DFT results

With GLLB-SC, we obtain for CCaO3 in Pnma (in the unit cell of PbCO3) a theoretical smallest direct gap of 7.472 eV. With HSEsol, we obtain for BiScO3 (bismuth scandium oxide) in P4mm (under an applied pressure of 5 GPa) a theoretical smallest direct gap of 3.596 eV. Calculations on LaScSi2O7 in C2 with GGA-PBEsol yield a theoretical smallest direct gap of 4.685 eV. Calculations on Br12Cs4GePb3 in Im-3m with HSE06@PBE yield a theoretical smallest direct gap of 1.890 eV. Calculations on Br6Rb2Se in Fm-3m (in the unit cell of K2SeBr6) with HSE06@PBE yield a theoretical smallest direct gap of 2.983 eV. Calculations on BP in P6_3/mmc (+1% uniaxial deformation along [1-100], cell otherwise fixed) with r²SCAN (remark: doubtful: the gap is so narrow that the bands may be crossed or inverted) yield a theoretical smallest direct gap of 0.225 eV. Experimentally, BP (F-43m) has a smallest direct gap of 4.25 eV (film, photo- and electroreflectance). Calculations on orthorhombic CaH2 (applied [001]–[100] shear of +4.5%) with GGA-PBEsol yield a theoretical smallest direct gap of 3.508 eV. With HSE03, we obtain for GeS2Se2Sn in P3m1 a theoretical smallest direct gap of 1.042 eV.